[WC] CuAu2Sb (P4/mmm, tetragonal): electronic DOS in a window of about ±0.2 eV centered on the Fermi energy = 0.338 states/eV per atom, average band velocity magnitude at E_F = 7.847 10⁵ m/s
[r²SCAN-L] Zr3IrCo2 (P-3m1): electronic DOS in a window of about ±0.4 eV centered on the Fermi energy = 0.656 states/eV per atom, spin polarization near the Fermi level = 32.49 %, largest local magnetic moment (spin contribution) = 1.411 μ_B
[SOGGA11] YHfTaO6 (P-31c): modulus of rigidity (Hill average) = 63.30 GPa, VRH Young's modulus = 164.5 GPa, C11 = 283.4 GPa, C12 = 125.8 GPa, C13 = 79.10 GPa
[PBEsol] cesium tetrafluoroarsenate(III) (C2, monoclinic): effective mass of electrons = 1.51 mₑ
[r2SCAN] BiAgSr (P-6m2, hexagonal): volume per atom = 31 Å3/atom; vs experiment: BiAgSr (P63/mmc): volume = 29.10 Å³/atom (diffraction)
[PBEsol] AlZnRh4Sc2 (R-3m, rhombohedral), in the Sc2Rh4ZnSn lattice: electronic DOS in a window of about ±0.2 eV centered on the Fermi energy = 0.341 states/eV per atom, modulus of rigidity (Hill average) = 66.91 GPa, VRH Young's modulus = 173.2 GPa, C11 = 230.7 GPa, C12 = 97.40 GPa, C13 = 92.99 GPa
[WC] TlCs2As (Amm2, orthorhombic): volume per atom = 42 Å3/atom
[r2SCAN] In3AlGe4O14 (R-3m, rhombohedral): effective mass of electrons = 0.24 mₑ
[DD-PBE0] C6Cl2N2S4 (P21/c, monoclinic), +2.4% biaxial strain in (001), no Poisson relaxation: calculated bandgap = 2.2 eV
[r²SCAN+SOC] Au8NbTa (P4/m, tetragonal): electronic DOS in a window of about ±0.2 eV centered on the Fermi energy = 0.718 states/eV per atom
[r2SCAN] Mo5Al (Cmmm, orthorhombic), (010)-plane biaxial strain: +1.5%: maximum first-shell Mo–neighbour separation r_max = 3.243 Å, out-of-plane strain normal to (010) = -1.372 %
[r²SCAN+rVV10+SOC] Al2Ag3Ta (P63/mmc, hexagonal): electronic DOS in a window of about ±0.4 eV centered on the Fermi energy = 0.430 states/eV per atom